Crystal	Symmetry	Case	Functional	Remark	Result	measured
Y5PdTe4	I4/m	-	GGA-PBEsol	-	lowest ω_opt(Γ) (< 0 if imaginary) 49.37 cm-1	-
Ca2Mg3Ir	P63/mmc	Zr substituting for Ca, 1 in 12	r²SCAN	-	lattice parameter a 5.933 Å; cell parameter along the c axis 9.217 Å; mean dopant–neighbour distance over the 16 closest atoms 3.332 Å; per-atom volume change ΔV/V_0 0.642 %	-
Zr4Ti3N7	P-1	neutral antisite zirconium on the titanium sublattice (site 1 of 2), 28-atom cell, from the pure elements	HSE	doubtful: it includes the strain energy of another functional's geometry	formation energy E_f -0.13 eV	-
Sr3HfV2O9	P-3m1	bismuth incorporated on the vanadium sublattice, 1 in 4	BEEF-vdW	-	DOS near E_F (about ±0.4 eV) 0.154 states/eV per atom; spin polarisation in the vicinity of the Fermi level 64.65 %; total magnetic moment per cell 2 μB; largest local magnetic moment (spin contribution) 0.980 μB	-
Y2Zr2N3	P-1	neutral antisite zirconium on the yttrium sublattice, 35-atom cell, from the pure elements	BEEF-vdW	doubtful: it includes the strain energy of another functional's geometry	formation energy E_f 0.03 eV	-
LaCoPdP2	P4/nmm	(110)-oriented surface, 8.2 Å film	LDA	-	computed energy gap 0.00 eV	-
Hf2TaNbC4	I4/mmm	neutral Hf vacancy, 32-atom cell, from the pure elements	HSE	doubtful: it includes the strain energy of another functional's geometry	formation energy E_f 7.41 eV	-
TaNb2W8	C2/m	(001)-oriented surface, 13.7 Å film	r²SCAN+rVV10	-	vacuum work function 3.97 eV	-
La5Al2Sn	I4/mcm	neutral antisite aluminum on the tin sublattice, 32-atom cell	BEEF-vdW	-	DOS near E_F (about ±0.4 eV) 1.216 states/eV per atom	-
ordered GeS0.25Se0.75	P21	gallium incorporated on the germanium sublattice (site 4 of 4), 1 in 16	HSE	-	computed energy separation between the highest filled and lowest empty states 0.000 eV	-
Pd8Zn2P	P4/mmm	aluminum incorporated on the zinc sublattice, 1 in 8	r²SCAN	-	DOS near E_F (about ±0.4 eV) 0.607 states/eV per atom	-
Na3VBr6	C2	(100) surface, 13.4 Å film	r²SCAN	-	computed energy gap 0.33 eV	-
Hg3STe2	Imm2	(010) surface, 20.1 Å film	r²SCAN	-	mean nearest-neighbour distance 2.654 Å; extent of the slab's atomic coordinates along the surface normal 18.44 Å; shortest interatomic contact 2.507 Å	-
BaZrN2	P4/nmm	(100)-oriented surface, 10.3 Å film	GLLB-SC	-	computed energy gap 3.14 eV	bulk BaZrN2 (P4/nmm): band gap = 1.97 eV (polycrystal, optical absorption edge)
LaFe	P63/mmc	neutral iron monovacancy (site 2 of 2), 32-atom cell	GGA-PBEsol	-	DOS near E_F (about ±0.4 eV) 1.272 states/eV per atom; spin polarisation in the vicinity of the Fermi level -9.42 %; largest local magnetic moment (spin contribution) 1.403 μB	-
La2Ni4InGa3	P-4m2	-	GGA-PBEsol	-	DOS near E_F (about ±0.4 eV) 0.760 states/eV per atom	-